Pb$_{2}$ZrTiO$_{6}$ (No. 123) (at 7.5 GPa) was studied in DFT-HSE06, where its computed band gap equals 2.82 eV.
Within DFT-PBE, ordered In$_{0.75}$Ga$_{0.25}$P (No. 8) is found to have a m$_{h}$* (harmonic average over directions) of 0.153 m0.
Within DFT-PBEsol, ordered Sc$_{0.8}$In$_{0.2}$N (No. 139) (+3% uniaxial strain along [110]) is found to have a lattice parameter along the a axis of 3.223 Å, a c-axis lattice parameter of 22.50 Å, a ρ$_{calc}$ of 5.184 g/cm3, an average nearest-neighbor distance of 2.209 Å, a shortest Sc–neighbor distance in the first coordination shell of 2.184 Å and a maximum distance from Sc to its first-shell neighbors of 2.320 Å.
YLuSi$_{2}$O$_{7}$ (No. 5) (+1.6% biaxial strain in the (001) plane, other dimensions held) was studied in DFT-PBE, where its conduction-band effective mass equals 0.49 m0.
Within DFT-PBEsol, Al$_{6}$InN$_{7}$ (No. 166) (at 6 GPa) is found to have a conduction-band effective mass of 0.69 m0.
Experiment gives unstrained Sb (trigonal, R-3m) a = 4.31 Å and a density of 6.62 g/cm³ (293 K). Within DFT-PBEsol, rhombohedral Sb (No. 166) (+2.25% biaxial strain in the (0001) plane) is found to have a lattice parameter along the a axis of 4.422 Å, a c-axis lattice parameter of 10.78 Å, a ρ$_{calc}$ of 6.645 g/cm3, an average nearest-neighbor distance of 2.960 Å, a shortest Sb–neighbor distance in the first coordination shell of 2.960 Å and a maximum distance from Sb to its first-shell neighbors of 3.303 Å.
Within DFT-PBE, CaIrO$_{3}$ (No. 140) is found to have an E$_{f}$ of -1.58 eV atom⁻¹.
Within DFT-PBE, SnSi$_{5}$C$_{6}$ (No. 156) is found to have a m$_{h}$* (harmonic average over directions) of 0.619 m0.
Experimentally, ScN (Fm-3m) has a band gap of 0.9 eV. Within DFT-HSE06, ScN (No. 187) is found to have a computed band gap of 0.92 eV.
ordered W$_{0.5}$Mo$_{0.5}$N (No. 164) was studied in DFT-PBEsol, where its mean density of states in a window of roughly ±0.4 eV centred on E$_{F}$ equals 0.460 states/eV per atom and its E$_{rel}$ (reference: P$\bar{6}$m2 ordering, 12% unlike pairs) equals -2.599 meV atom⁻¹.
Within DFT-PBEsol, Cs$_{2}$LiAsBr$_{6}$ (No. 123) is found to have a cell volume per atom of 31.3 A^3/atom.
Within WC, PbCd2SSe2 (P-3m1) (+1.2% biaxial strain in the (0001) plane) is found to have a lowest zone-centre optic mode frequency (negative when imaginary) of 62.43 1/cm.
MgSc2ZrO6 (P21/c) was studied in DFT-PBEsol, where its E$_{f}$ equals -3.36 eV atom⁻¹.
Within revTPSS, IrIn$_{6}$Si$_{2}$O$_{8}$ (No. 225) (remark: doubtful) is found to have a mean density of states in a window of roughly ±0.4 eV centred on E$_{F}$ of 0.143 states/eV per atom.
Within WC, cubic BiO$_{2}$ is found to have a mean density of states in a window of roughly ±0.4 eV centred on E$_{F}$ of 0.567 states/eV per atom.
ordered ZnS$_{0.6}$Se$_{0.4}$ (No. 160) was studied in Stillinger-Weber (force field), where its cell volume per atom equals 21.0 A^3/atom.
CuNiSi2O6 (C2/c) was studied in DFT-r2SCAN, where its largest atomic spin magnetic moment equals 1.720 μB.
CdHgS2 (P-4m2) was studied in DFT-PBE, where its E$_{f}$ equals -0.51 eV atom⁻¹.
Cd$_{2}$Sn$_{2}$AsP$_{3}$ (No. 8) was studied in PET-OMAD-S (machine-learned potential), where its bulk modulus K equals 59 GPa.
Experiment gives SiO2 (amorphous) an electron mass of 0.5 m_e (film, tunnelling effective mass, thermally grown thin oxide, Fowler-Nordheim tunnelling). Within AM05, stishovite (SiO$_{2}$) is found to have a conduction-band effective mass of 0.47 m0.
Pb$_{3}$SnS$_{2}$Te$_{2}$ (No. 123) was studied in DFT-r2SCAN, where its cell volume per atom equals 30.6 A^3/atom.
Within PET-OMat-S (machine-learned potential), B27 TiSi (+0.5% uniaxial strain along [010]) is found to have a cell volume per atom of 15.0 A^3/atom.
brownmillerite Sr$_{2}$In$_{2}$O$_{5}$ (+0.8% uniaxial strain along [100]) was studied in DFT-PBEsol (remark: doubtful), where its m$_{h}$* (harmonic average over directions) equals 0.741 m0.
Within DFT-PBE, Ca$_{3}$Ag$_{2}$ (No. 127) is found to have a lowest zone-centre optic mode frequency (negative when imaginary) of 63.40 1/cm.
Within DFT-PBEsol, MgHfO$_{3}$ (No. 161) is found to have a cell volume per atom of 11.2 A^3/atom.
Within optB88-vdW, YO (No. 216) is found to have a mean density of states in a window of roughly ±0.2 eV centred on E$_{F}$ of 0.759 states/eV per atom and a ⟨v$_{F}$⟩ of 3.900 10⁵ m/s.
Within revPBE, TiTaO4 (R-3m) is found to have a net spin moment of 0.17 μ_B/atom.
Within HSE06@PBE, AsB3O6 (C2) (+2% uniaxial strain along [001]) is found to have a computed band gap of 6.03 eV.
A sheet of CdSn3O4 (+1% uniaxial strain in its plane, at right angles to a shortest lattice vector) was studied in DFT-PBEsol (remark: doubtful), where its conduction-band effective mass equals 2.38 m0.
Within PBE+D3(BJ), ordered GaSe$_{0.5}$S$_{0.5}$ (No. 187) is found to have a lowest zone-centre optic mode frequency (negative when imaginary) of 21.21 1/cm.
Within MACE-MPA-0 (machine-learned potential), Gd$_{2}$In (No. 194) is found to have an E$_{f}$ of -0.38 eV atom⁻¹.
In the lab, LiCl (Fm-3m) at ambient pressure shows a density of 2.068 g/cm³ (single crystal, 295 K). In the lab, LiCl (P63mc) shows a = 3.852, c = 6.118 Å (film, 223 K, powder X-ray diffraction). wurtzite LiCl (at 4 GPa) was studied in DFT-PBE, where its lattice parameter along the a axis equals 3.773 Å, its c-axis lattice parameter equals 5.989 Å, its ρ$_{calc}$ equals 1.907 g/cm3, its average nearest-neighbor distance equals 2.287 Å, its shortest Cl–neighbor distance in the first coordination shell equals 2.287 Å and its maximum distance from Cl to its first-shell neighbors equals 2.297 Å.